TiCu4Zn (F-43m) by r2SCAN → magnetic moment per atom 0.00 μB/atom
VMnCo2 (Fm-3m) by PBE → magnetic moment per atom 1.44 μB/atom
Na2CrO4 (Fd-3m), compare: structure by PBEsol against the same structure → E − E_ref (PBEsol, ref: lower-energy structure in the trial report) 36 meV/atom
Li3Ti4F18 (R-3) by r2SCAN (remark: the magnetic order is undecided) → magnetic moment per atom 0.04 μB/atom
Ca₂TaN₃ (Cc) by PBE → mean atomic volume 13.9 Å^3/atom
CsBiCl₆ (F4̄3m) by HSEsol → magnetic moment per atom 0.00 μB/atom
CeMn₂Ga₂C (P4/mmm) by r2SCAN → magnetic moment per atom 0.00 μB/atom
Cr₄Mn₅Sn₂ (R3̄m) by PBEsol → mean atomic volume 12.2 Å^3/atom
TiNi3Rh3B3 (P63mc), temperature: 1600 by PET-MAD, by classical dynamics at 300 K → linear thermal expansion coefficient at 300 K from molecular dynamics with a universal interatomic potential 10.7 ppm/K
BaAgO₂Cl (Fmmm) by r2SCAN+rVV10 → modulus of elasticity in shear 17 GPa, modulus of elasticity in tension 47 GPa
Ba₂PdPt₂B₂ (C2/m) by r2SCAN → modulus of elasticity in shear 47 GPa, modulus of elasticity in tension 123 GPa
RuPSe (P2₁/c) by PBEsol → formation energy per atom -0.54 eV atom⁻¹
Y₄Ge₂BrCl₃ (R3m) by HSEsol → calculated smallest direct band-gap energy E_g,dir 0.93 eV, density 4.10 g/cc, decomposition energy ΔE_d (compound minus competing phases) 1 meV/atom
CsTlTe (F4̄3m) by PBE → mean atomic volume 69.1 Å^3/atom
Co₃Pt (Pmm2) by r2SCAN → density 12.78 g/cc, atomisation energy per atom 5.01 eV atom⁻¹, density of states at the Fermi energy 0.668 per eV per atom
Ba₄Bi₂I (I4̄2d) by r2SCAN → mean atomic volume 43.5 Å^3/atom
ZrTa₃N₂ (P4mm), spin-unpolarized by r2SCAN → formation energy per atom -1.00 eV atom⁻¹
Cs₂InBSe₆ (P1) by HSE06 → calculated smallest direct band-gap energy E_g,dir 2.67 eV
famatinite-type Cu₃AsSe₄ by r2SCAN+rVV10 → modulus of elasticity in shear 26 GPa, modulus of elasticity in tension 70 GPa; vs measured: shear modulus 25.2 GPa (298 K, ultrasound), Young's modulus 70 GPa (298 K)
MgIn₂Te₄ (I4̄2m) by DD-r2SCANH with spin-orbit coupling → smallest vertical gap relative to the band gap E_g, both from DD-r2SCANH 0.00 eV
RbIrPb₃ (P6₃/mmc) by r2SCAN+rVV10 → density 10.10 g/cc, decomposition energy ΔE_d (compound minus competing phases) 120 meV/atom, atomisation energy per atom 3.59 eV atom⁻¹, density of states at the Fermi energy 0.22 per eV per atom
KSrRu₄As₄ (P4/mmm) by r2SCAN → mean atomic volume 20.8 Å^3/atom
ScUO4 (Ibam) by r2SCAN (remark: the magnetic order is undecided) → largest atom-resolved magnetic moment 0.88 Bohr magnetons, net magnetization 0.16 T, energy by which FM order is favored over the best competing order 0.0 meV per magnetic atom
Pb2MgF6 (P3m1) by HSE06 → calculated smallest direct band-gap energy E_g,dir 6.35 eV
CaCd(SeO3)2 (R-3) by r2SCAN → density 4.74 g/cc, atomisation energy per atom 3.97 eV atom⁻¹
Sr₂AuP (Fm3̄m) by r2SCAN → density 6.32 g/cc, decomposition energy ΔE_d (compound minus competing phases) 64 meV/atom, atomisation energy per atom 3.64 eV atom⁻¹
KSbO3 (R-3) by r2SCAN → mean atomic volume 15.4 Å^3/atom; vs measured: volume 15.11 Å³/atom (diffraction)
Pd₂Al₂Si(011̄2) slab (P3̄m1) by r2SCAN → E_vac − E_F 4.84 eV
MnAg₇O₂ (C2/m) by r2SCAN → density 9.15 g/cc, decomposition energy ΔE_d (compound minus competing phases) 42 meV/atom, atomisation energy per atom 3.46 eV atom⁻¹, density of states at the Fermi energy 0.30 per eV per atom
BaBi₂O₄ (C2/m) by r2SCAN → density 7.04 g/cc, atomisation energy per atom 4.28 eV atom⁻¹
CaMnTc₂O₆ (R3) by r2SCAN+U → mean atomic volume 11.4 Å^3/atom
CsBO₂ (R3̄c) by r2SCAN → density 3.86 g/cc, decomposition energy ΔE_d (compound minus competing phases) -54 meV/atom, atomisation energy per atom 5.57 eV atom⁻¹; vs measured: CsBO2 (cubic): density 3.7 g/cm³ (approximate)